DFT results

CoBe2Si (space group I-4m2)
functional: DFT-r2SCAN
magnetic moment: 0.00 μB/atom

LiCd2InTe4 (space group Pmn2_1)
functional: DFT-HSE06
volume: 34.3 Å³/atom

nickel oxide (NiO) (space group P6_3/mmc)
functional: r2SCAN+rVV10
volume: 9.0 Å³/atom
expt.: NiO (Fm-3m): volume = 9.12 Å³/atom (diffraction)

Cu20Zn3Be7O40 (space group I-4m2)
functional: DFT-r2SCAN
shear modulus: 94 GPa
Young's modulus: 243 GPa

Mn2MoF7 (space group C2)
functional: DFT-r2SCAN
formation energy: -2.74 eV/atom

(102)-oriented C12H8N4S2 surface (space group P2_1/c)
functional: r2SCAN+rVV10
surface energy: 0.12 J/m2

molybdenum tribromide (MoBr3) (space group R-3c)
functional: HSE06+D3
theoretical band gap: 2.05 eV

Ca6Sn2O7F2 (space group P-3)
functional: DFT-r2SCAN
volume: 18.4 Å³/atom

Mo3CrC3 (space group Pca2_1)
functional: DFT-r2SCAN
magnetic moment: 0.00 μB/atom

Sr3SnOSe4 (space group Immm)
functional: DFT-r2SCAN
density: 5.07 g/cm³
energy above competing phases: 131 meV/atom
cohesive energy: 4.24 eV/atom

ilmenite-type manganese metagermanate (space group R-3)
functional: the RPA on the spins' coupling (on r2SCAN+U's orbitals)
lead of parallel spins by the RPA: -38 meV per magnetic atom

Ti12Fe12N5 (space group F-43m)
functional: DFT-r2SCAN
volume: 12.1 Å³/atom

MgGa2GeO6 (space group P2/c)
functional: DFT-r2SCAN
volume: 10.7 Å³/atom

La2NiMnO6 (space group C2)
functional: r2SCAN+U
theoretical band gap: 2.07 eV
expt.: La2NiMnO6 (phase not stated): band gap = 1.08 eV (direct)

Fe3Rh2 (space group R-3m)
functional: DFT-r2SCAN
bulk modulus: 201 GPa

ordered Sc0.8Al0.2N (space group Cmc2_1)
functional: DFT-r2SCAN
theoretical band gap: 0.35 eV